Simulation summary

Within GGA-PBEsol, B2 NiMn (Pm-3m, #221) ([110] axis strained uniaxially by +0.8%) (remark: without LO-TO splitting) is found to have a highest optical phonon frequency at Γ of 260 1/cm.

Within TM, MnAlTe (F-43m, #216) (remark: not the ground state) is found to have a density of states within about 0.2 eV of the Fermi energy of 0.944 states/eV per atom, a mean magnitude of the group velocity on the Fermi surface of 3.488 10⁵ m/s, a spin polarization around the Fermi energy of -55.27 % and a maximum local spin moment of 3.671 μ_B.

V3W (Fm-3m) was studied in SOGGA, where its wavenumber of the lowest-lying optical phonon at the Brillouin zone centre (negative if imaginary) equals 210.5 1/cm.

Within SevenNet-0 (machine-learned potential), Ba5MgS6 (C2/m, #12) is found to have a mean atomic volume of 31.0 Å^3/atom.

Li3TaSe4 (P-43m) was studied in GGA-PBEsol (remark: doubtful: two programs disagree under PBEsol), where its average κ_L at 300 K equals 1.319 W/(m K) and its isotopically pure lattice thermal conductivity κ_pure at 300 K, averaged over x, y and z equals 1.334 W/(m K).

Within optB86b-vdW, Pb2GeSn (R-3m) (remark: doubtful: it includes the strain energy of another functional's geometry) is found to have a ΔE_f of 0.25 eV per atom.

Cu2Sb (P63/mmc) was studied in MACE-MPA-0 (machine-learned potential), where its mean atomic volume equals 17.2 Å^3/atom. When Cu2Sb (P4/nmm) is measured, the volume is 16.28 Å³/atom (diffraction).

CoPtMn (Imm2, #44) was studied in GGA-PBEsol (remark: doubtful), where its magnetic moment equals 0.29 μB per atom.

Within GGA-PBEsol, AgHg2GaTe4 (I-42m, #121) (under biaxial strain of -1.2% in the (001) plane) is found to have a theoretical band gap of 0.00 eV.

Within RPA@r2SCAN, PdAuZn (I4mm, #107) is found to have a ΔE_f of -0.38 eV per atom.

Within GGA-PBEsol, LaNiMnGe2 (F222, #22) is found to have an a-axis length of 5.868 Å, a cell length b of 5.884 Å, a cell parameter along the c axis of 10.16 Å, a D_calc of 7.532 g/cm^3, an average nearest-neighbor distance ⟨d_NN⟩ of 2.575 Å and a mean Ni–neighbor distance (4 nearest neighbors) of 2.415 Å.

Within vdW-DF3-opt1, V2Pb (I4/mmm) (remark: without LO-TO splitting) is found to have a highest optical phonon frequency at Γ of 259 1/cm.

Sr2CaPbTe4 (P2/m, #10) (+1.5% uniaxial deformation along [001], cell otherwise fixed) was studied in BEEF-vdW (remark: without LO-TO splitting), where its highest optical phonon frequency at Γ equals 164 1/cm.

Rb2TlI3 (Immm) (+1.5% biaxial strain in the (001) plane, other dimensions held) was studied in HISS+SOC, where its theoretical smallest valence-to-conduction band gap at the same k-point equals 3.840 eV, its energy relative to the unstrained structure equals 1.776 meV atom⁻¹ and its average in-plane stress (σ_xx + σ_yy)/2 (tensile > 0) equals 0.378 GPa.

Within r²SCAN, Sc3S2 (R-3m, #166) ([0001] axis strained uniaxially by +1.2%) is found to have an electrical resistivity at 300 K of 88.5 micro-ohm cm.

Cd2Zn3Se2Te3 (R3m, #160) was studied in HSE, where its theoretical band gap equals 1.12 eV.

Within HSE, MgCd4Se2Te3 (I-4m2, #119) is found to have a mean atomic volume of 32.1 Å^3/atom.

Ni6BSi2 (P-62m, #189) was studied in DFT-LDA, where its theoretical band gap equals 0.00 eV.

Within r²SCAN, MgZr2C (R-3m, #166) (same cell size and shape as MgTi2C) (remark: doubtful) is found to have a Drude ħω_p (ab-plane component) of 3.649 eV.

Y6C3Se2S (C2/m) (at 1.5 GPa) was studied in HSE, where its theoretical band gap equals 0.36 eV.

KSnFI2 (P21/m) (-3% biaxial strain in the (001) plane) was studied in rVV10, where its energy relative to the unstrained structure equals 5.392 meV atom⁻¹ and its average in-plane stress (σ_xx + σ_yy)/2 (tensile > 0) equals -0.967 GPa.

magnesite (magnesium carbonate) (R-3c, #167) ([1-100] axis strained uniaxially by -4.5%) was studied in r²SCAN, where its wavenumber of the lowest-lying optical phonon at the Brillouin zone centre (negative if imaginary) equals 210.4 1/cm, its average κ_L at 300 K equals 18.53 W/(m K) and its isotopically pure lattice thermal conductivity κ_pure at 300 K, averaged over x, y and z equals 18.92 W/(m K). In the lab, unstrained MgCO3 (magnesite, R-3c) shows a thermal conductivity of 5.84 W/(m K) (293 K).

Within HSE06+BSE, Be4Si3CN8 (C2, #5) is found to have an index of refraction n at a wavelength of 589 nm accounting for electron-hole attraction of 2.177.

NiZrF6 (Fm-3m, #225) (under biaxial strain of -0.75% in the (001) plane) was studied in PET-OMat-S (machine-learned potential), where its wavenumber of the lowest-lying optical phonon at the Brillouin zone centre (negative if imaginary) equals -44.23 1/cm.

KBiZr2O6 (P4mm, #99) (same cell size and shape as KBiTi2O6) was studied in GGA-PBEsol (remark: without LO-TO splitting), where its highest optical phonon frequency at Γ equals 945 1/cm.

Po3TeSe8 (C2, #5) was studied in HSE06+D3(BJ), where its theoretical band gap equals 0.92 eV.

HfZrMo2Si2 (I4mm, #107) was studied in r²SCAN, where its D_calc equals 8.450 g/cm^3, its average nearest-neighbor distance ⟨d_NN⟩ equals 2.687 Å, its a-axis length equals 3.772 Å, its cell parameter along the c axis equals 14.30 Å and its mean distance d_avg of the 8 nearest atoms from the Mo site equals 2.666 Å.

Within r²SCAN, TiAg (Pmma, #51) (under biaxial strain of -1.2% in the (010) plane) is found to have a density of states within about 0.2 eV of the Fermi energy of 0.752 states/eV per atom, a mean magnitude of the group velocity on the Fermi surface of 3.855 10⁵ m/s, a spin polarization around the Fermi energy of -4.46 %, a maximum local spin moment of 1.117 μ_B, an energy relative to the unstrained structure of 2.223 meV atom⁻¹ and an average in-plane stress (σ_xx + σ_yy)/2 (tensile > 0) of -1.896 GPa.

ZnO (F-43m) (-1.2% uniaxial strain along [001]) was studied in GW (G₀W₀@r2SCAN), where its theoretical band gap equals 2.29 eV. In the lab, unstrained ZnO (zinc blende, F-43m) shows a band gap of 3.27 eV.

BaMgPH (P63mc, #186) was studied in GGA-PBEsol, where its elastic Debye temperature θ_D equals 344.6 K.

Within r²SCAN, Pt2Ge (I4/mmm, #139) is found to have a mean atomic volume of 16.6 Å^3/atom.

Cu3VO3Te (R3m) was studied in GGA-PBEsol, where its theoretical smallest valence-to-conduction band gap at the same k-point equals 1.545 eV.